{"compound": "Ge-I", "method": "DFT (LDA)", "volume per atom [Å³ per atom]": 21.9, "lab value": "volume = 22.63 Å³/atom (diffraction)"}
{"compound": "hexagonal Al₄AsPS₃", "space_group": "No. 187", "method": "PET-OMAD-S (machine-learned potential)", "volume per atom [Å³ per atom]": 19.1}
{"compound": "InAg3", "space_group": "I4/mmm", "method": "SevenNet-0 (machine-learned potential)", "volume per atom [Å³ per atom]": 19.0, "lab value": "InAg3 (Pm-3m): volume = 17.79 Å³/atom (diffraction)"}
{"compound": "monoclinic Ta₃ZrNb₂N₃", "space_group": "No. 8", "method": "DFT-r2SCAN", "volume per atom [Å³ per atom]": 13.7}
{"compound": "Cs2BrCl", "space_group": "P4/mmm", "method": "revPBE+D3", "volume per atom [Å³ per atom]": 41.4}
{"compound": "orthorhombic TiPdSi₂", "space_group": "No. 26", "method": "DFT-r2SCAN", "volume per atom [Å³ per atom]": 14.8}
{"compound": "cubic CdTe", "method": "Stillinger-Weber (force field)", "volume per atom [Å³ per atom]": 34.0, "lab value": "volume = 34.01 Å³/atom (diffraction)"}
{"compound": "cubic WAu", "space_group": "No. 221", "method": "DFT-PBE", "volume per atom [Å³ per atom]": 16.9}